DFT results

Compound	Space group	Theory	Volume [Å³/atom]	expt.
RhPt4In	C2/m	DFT-r2SCAN	16	-
Am₂OCl₈	Immm	r²SCAN+rVV10	30	-
cesium terbium bismuth telluride (Cs₃TbBi₂Te₆)	C2/m	r²SCAN+rVV10	40	-
La₈SiBi₅	I4̄	r²SCAN+rVV10	33	-
cadmium zirconium tungsten oxide (CdZrWO₆)	P4₂nm	DFT-r2SCAN	13	-
L12 ErPt₃	-	DFT-r2SCAN	17	volume 16.63 Å³/atom (diffraction)
europium gallium fluoride (EuGaF₆)	Fm3̄m	DFT-r2SCAN	17	-
Rh₃Ga₂Al intermetallic	P4/mmm	DFT-r2SCAN	13	-
KSbI₄	C2/m	r²SCAN+rVV10	43	-
Sc₄Pd₂ZnAl intermetallic	R3̄m	DFT-r2SCAN	18	-
Ti4Nb4Al	Fmmm	DFT-r2SCAN	18	-
barium yttrium manganese telluride (Ba₂YMnTe₅)	Cmc2₁	r²SCAN+rVV10	35	-
rubidium lithium protactinium telluride (Rb₂LiPaTe₄)	P2/m	r²SCAN+rVV10	36	-
Tl2AgPu3O12	C2/m	DFT-r2SCAN	17	-
Fe₁₄IrGa intermetallic	Cmmm	DFT-r2SCAN	12	-
K3Ce2PaS6	C2/m	r²SCAN+rVV10	27	-
Y₄SbTe₂Se	P2/m	r²SCAN+rVV10	28	-
calcium silver chromium chloride (CaAgCrCl₆)	P3̄1c	r²SCAN+U	24	-
lutetium germanide (Lu₃Ge₄)	Cmcm	DFT-r2SCAN	21	-
CaNiMnO(PO₄)₂	Pnma	r²SCAN+U	12	-
Sc₄GaAsTe₂	P2/m	DFT-r2SCAN	23	-
Na₂Au intermetallic	I4/mcm	DFT-r2SCAN	25	volume 25.31 Å³/atom (diffraction)
calcium yttrium telluride (CaY₃Te₄)	Cmmm	r²SCAN+rVV10	29	-
NaYW2O8	I-4	DFT-r2SCAN	13	-